Calculated properties

Calculations on GeSc2STe3 (space group R3m) (+0.5% biaxial strain in the (0001) plane) with rVV10 yield a lowest optical phonon at the zone centre (negative if imaginary) of 33.06 cm⁻¹.
With HSE06, we obtain for In4HgSeTe2 (space group P2/m) (at 4 GPa) (remark: doubtful: differences from other cells or methods may come from unequal k-meshes, smearings or other settings) a density of states within about 0.2 eV of the Fermi level of 0.322 states/eV per atom.
Calculations on AgF (space group P6_3/mmc) (+2.4% (0001) biaxial strain) with MS-B86bl yield an energy relative to the unstrained cell of 0.976 meV/atom and a mean in-plane stress, positive in tension of 0.653 GPa.
Calculations on Li2TiF6 (space group P-31m) with DSH yield a calculated band gap of 10.53 eV.
With GGA-PBEsol, we obtain for Hf2InN (space group R3m) (remark: without LO-TO splitting) a highest zone-center phonon of 534 cm⁻¹.
Calculations on Ta2AgAl5 (space group P4/mmm) with BEEF-vdW yield a density of states within about 0.2 eV of the Fermi level of 0.582 states/eV per atom.
When GeCu2O4 (I41/amd) is measured, the ordered moment is 0.89 μB (for Cu, roughly, at 2 K, by neutron diffraction, on a powder). Calculations on GeCu2O4 (space group C2/c) with r²SCAN yield a largest spin moment on one atom of 0.687 μB.
With rVV10, we obtain for PdAlO2 (space group R-3m) a density of states within about 0.2 eV of the Fermi level of 0.138 states/eV per atom.
Calculations on VAu4 (space group I4/mmm) (-3% biaxial strain in the (001) plane) with rSCAN yield a density of states within about 0.2 eV of the Fermi level of 0.580 states/eV per atom.
When unstrained BN (h-BN, P63/mmc) is measured, the band gap is 5.97 eV (approximate). Calculations on wurtzite BN (-0.5% (11-20) biaxial strain) with HSE06 yield a calculated band gap of 6.62 eV.
Calculations on RbIF2 (space group C2/m) with SevenNet-0 (machine-learned potential) yield a volume of 29.5 Å³ per atom.
Calculations on Pb3SnO6 (space group R-3) with GGA-PBEsol yield a lowest optical phonon at the zone centre (negative if imaginary) of 69.34 cm⁻¹, a mean electronic relative permittivity of 7.594 and a long-wavelength refractive index (mean over directions) of 2.756.
Measurements on unstrained BeO (P42/mnm) find a volume of 6.97 Å³/atom (diffraction). With GGA-PBEsol, we obtain for BeO (space group P4_2/mnm) (+1.2% (100) biaxial strain) a volume of 7.3 Å³ per atom.
In the lab, GdTaO4 (P2/c) shows a volume of 12.61 Å³/atom (diffraction). With r2SCANh, we obtain for M'-type GdTaO4 a volume of 12.6 Å³ per atom.
With r²SCAN, we obtain for Sc2Ga3N5 (space group Imm2) a density of 4.887 g/cm³, a mean distance to the nearest neighbour of 1.980 Å, a lattice constant a of 3.282 Å, a lattice constant b of 16.70 Å, a lattice constant c of 4.575 Å and a mean distance from the Ga site to its 4 nearest neighbours of 1.969 Å.
Calculations on K2NaAs (space group F-43m) with GGA-PBEsol yield a hole mass (harmonic mean over directions) of 0.278 m_e, a shear modulus (Hill average) of 7.62 GPa, a Young's modulus (Hill average) of 20.14 GPa, an elastic constant C11 of 27.19 GPa and an elastic constant C12 of 14.59 GPa.
Calculations on fluorite-type PtSn2 (-2.4% (110) biaxial strain) with HSE06 yield a lowest optical phonon at the zone centre (negative if imaginary) of 124.1 cm⁻¹.
With GGA-PBEsol, we obtain for Ta3AuZn2 (space group P4/mmm) (remark: without LO-TO splitting) a highest zone-center phonon of 235 cm⁻¹.
Calculations on Mn2RhIn (space group F-43m) (on the lattice of Mn2CoIn) with AM05 yield a density of states within about 0.2 eV of the Fermi level of 1.122 states/eV per atom, a mean Fermi velocity of 1.901 10⁵ m/s, a spin polarisation near the Fermi level of -60.40 % and a largest spin moment on one atom of 3.262 μB.
With r²SCAN, we obtain for Ta2WCo (space group Fm-3m) (using the Ta2WRu cell parameters) a magnetic moment of 0.27 μB per atom.
With GGA-PBEsol, we obtain for HfSn3O8 (space group C2/m) a shear modulus (Hill average) of 91.54 GPa, a Young's modulus (Hill average) of 238.3 GPa, a Poisson's ratio (Hill average) of 0.301, a longitudinal speed of sound in a polycrystal of 6.565 km/s and a transverse speed of sound in a polycrystal of 3.500 km/s.
With r²SCAN, we obtain for Ba2CdC3N6 (space group C2/m) a volume of 17.5 Å³ per atom.
Calculations on TiNH (space group F-43m) with GGA-PBEsol yield a volume of 8.3 Å³ per atom.
Calculations on BaInGe (space group P3m1) with RPA@r2SCAN yield a formation energy of -0.53 eV per atom.